{"formula": "2H-WS2", "sg": "P63/mmc, no. 194", "case": "uniaxial strain ∥ [11-20]: +0.75%", "xc": "GFN1-xTB (tight binding)", "V/N [Å3/atom]": 17.2, "lab value": "unstrained WS2 (P63/mmc): volume = 17.68 Å³/atom (diffraction)"}
{"formula": "AcLaTl2Se2S2", "sg": "P2/m", "xc": "SevenNet-l3i5 (machine-learned potential)", "V/N [Å3/atom]": 32.4}
{"formula": "vacancy-ordered double perovskite Cs2PtBr6", "sg": "Fm-3m", "xc": "DFT (r2SCAN)", "V/N [Å3/atom]": 35.0}
{"formula": "YHfP2", "sg": "C2/m, no. 12", "xc": "r²SCAN+SOC", "V/N [Å3/atom]": 20.0}
{"formula": "VW", "sg": "Cmme, no. 67", "xc": "OFR2", "V/N [Å3/atom]": 14.5}
{"formula": "NbIr3", "sg": "P63/mmc, no. 194", "xc": "mBEEF", "V/N [Å3/atom]": 14.3, "lab value": "NbIr3 (Pm-3m): volume = 14.72 Å³/atom (diffraction)"}
{"formula": "ordered GeS0.5Se1.25Te0.25", "sg": "P3m1, no. 156", "xc": "rVV10", "V/N [Å3/atom]": 23.6}
{"formula": "EuOH", "sg": "R-3m, no. 166", "case": "(0001) plane strained biaxially by -1.5%", "xc": "DFT (r2SCAN)", "V/N [Å3/atom]": 13.3}
{"formula": "MgGaAlSeS2Te", "sg": "P1", "xc": "hybrid DFT (HSE06)", "V/N [Å3/atom]": 25.5}
{"formula": "ZrNb2MoS8", "sg": "P3m1", "xc": "optPBE-vdW", "remark": "doubtful", "V/N [Å3/atom]": 20.7}
{"formula": "YScO2S", "sg": "P4mm", "xc": "DFT (r2SCAN)", "V/N [Å3/atom]": 17.1}
{"formula": "NiPtAl2", "sg": "I-4m2", "xc": "HSEsol", "V/N [Å3/atom]": 12.9}
{"formula": "Cd3MnSe4", "sg": "R3m, no. 160", "xc": "PET-OMat-S (machine-learned potential)", "remark": "not the ground state", "V/N [Å3/atom]": 28.8}
{"formula": "ordered Ge0.5Si0.5O2", "sg": "P2/c, no. 13", "xc": "DFT (r2SCAN)", "V/N [Å3/atom]": 8.4}
{"formula": "CuGa2PSe2", "sg": "I-4m2, no. 119", "xc": "vdW-DF2", "V/N [Å3/atom]": 24.7}
{"formula": "Hf2S", "sg": "P-3m1, no. 164", "xc": "hybrid DFT (HSE06)", "V/N [Å3/atom]": 19.3}
{"formula": "MnGaSn", "sg": "I4mm, no. 107", "case": "(001) plane strained biaxially by +1.5%", "xc": "HISS", "V/N [Å3/atom]": 20.8}
{"formula": "Lu2Pd2Si", "sg": "Immm, no. 71", "xc": "DFT-PBEsol", "V/N [Å3/atom]": 18.7}
{"formula": "CoInSi", "sg": "P21/m", "xc": "MACE-MPA-0 (machine-learned potential)", "V/N [Å3/atom]": 15.6}
{"formula": "LaPtSn2Si", "sg": "I4mm, no. 107", "xc": "PET-OMat-S (machine-learned potential)", "V/N [Å3/atom]": 23.3}
{"formula": "Cd2ZnS2Te", "sg": "P3m1, no. 156", "xc": "Stillinger-Weber (force field)", "V/N [Å3/atom]": 25.7}
{"formula": "MnCo2Sn3", "sg": "Cmmm, no. 65", "xc": "HSEsol", "remark": "doubtful: it relaxed to a cell whose proportions differ from the given one's by over 8%", "V/N [Å3/atom]": 18.7}
{"formula": "K2PdF6", "sg": "P-3m1", "xc": "BLYP", "V/N [Å3/atom]": 16.3, "lab value": "volume = 14.68 Å³/atom (diffraction)"}
{"formula": "ordered PtSi0.75Ge0.25", "sg": "Pm, no. 6", "xc": "PET-OMAD-S (machine-learned potential)", "V/N [Å3/atom]": 15.2}